HSE06 run on antimony trisulfide, sheet, +2% uniaxial strain in its plane, at right angles to a shortest lattice vector finished: computed Eg = 1.84 eV
GW (G0W0 from PBE) run on 2H-tin disulfide, +2.25% shear strain between [11-20] and [0001] (remark: doubtful: the k-points may have missed a band edge, or a crossing of bands) finished: computed Eg = 1.98 eV [lab value: unstrained SnS2 (P-3m1): band gap 2.14 eV (300 K, optical absorption)]
PBEsol run on full-Heusler LiIrGa2, +1.5% biaxial strain in the (001) plane finished: computed Eg = 0.00 eV [lab value: unstrained LiIrGa2 (Fm-3m): band gap 0 eV (a metal, no gap)]
PBEsol run on α-cristobalite germanium dioxide (P4_12_12) finished: computed Eg = 3.40 eV [lab value: GeO2 (rutile, P42/mnm): band gap 4.6 eV (single crystal, spectroscopic ellipsometry)]
GLLB-SC run on tin carbide (P6_3mc) finished: computed Eg = 1.24 eV
HSE06 run on SnTe (P63/mmc), started as NiAs type finished: computed Eg = 0.00 eV [lab value: SnTe (phase not stated): band gap 0.3 eV (4 K, approximate)]
AM05 run on Pb2GeSiO8 (P-4m2), on the lattice of Sn2GeSiO8 finished: computed Eg = 0.65 eV
HSE06@PBE run on K3TaNb2O9 (Cmmm) finished: computed Eg = 3.58 eV